{"compound": "Ag₃NO₃Se", "space_group": "R3c", "method": "M06", "computed widest gap near the Fermi level [eV]": 2.704, "computed gap between filled and empty levels [eV]": 2.704}
{"compound": "wolframite-type NiMoO4", "space_group": "P2/c", "system": "Se substituting for Mo, 1 in 4", "lab value": "undoped NiMoO4 (P2/c): band gap 1.7 eV (polycrystal, 295 K, optical reflectance edge)", "method": "HISS", "remark": "not the ground state", "computed widest gap near the Fermi level [eV]": 3.697, "computed gap between filled and empty levels [eV]": 3.697, "net spin moment of the cell [μB]": 8, "largest spin moment on one atom [μB]": 1.773}
{"compound": "LiSb₃O₈", "space_group": "P2₁/c", "system": "Cl substitutional on O (site 3 of 4), 6.25% Cl", "method": "HSE06", "computed widest gap near the Fermi level [eV]": 1.979, "computed gap between filled and empty levels [eV]": 0.000}
{"compound": "ReO₂F₃", "space_group": "P2₁/c", "system": "W substitutional on Re, 1 in 8", "method": "HSE06", "remark": "doubtful", "computed widest gap near the Fermi level [eV]": 3.261}
{"compound": "CaSb₂O₄", "space_group": "C2/m", "method": "DD-PBE0", "computed widest gap near the Fermi level [eV]": 4.218, "computed gap between filled and empty levels [eV]": 4.218}
{"compound": "Mg₂GaBiO₆", "space_group": "R3", "system": "neutral Bi-site vacancy, 40-atom cell", "method": "HSE06", "computed widest gap near the Fermi level [eV]": 1.292, "computed gap between filled and empty levels [eV]": 0.515, "net spin moment of the cell [μB]": 5, "largest spin moment on one atom [μB]": 0.691}
{"compound": "InSnI₃", "space_group": "Cmcm", "system": "S substitutional on I (site 2 of 2), 1 in 18", "method": "LDA", "remark": "doubtful", "computed widest gap near the Fermi level [eV]": 0.812}
{"compound": "MgCN₂", "space_group": "R3̄m", "system": "Te substitutional on Mg, 1 in 8", "method": "HSE06", "computed widest gap near the Fermi level [eV]": 2.440, "computed gap between filled and empty levels [eV]": 2.440}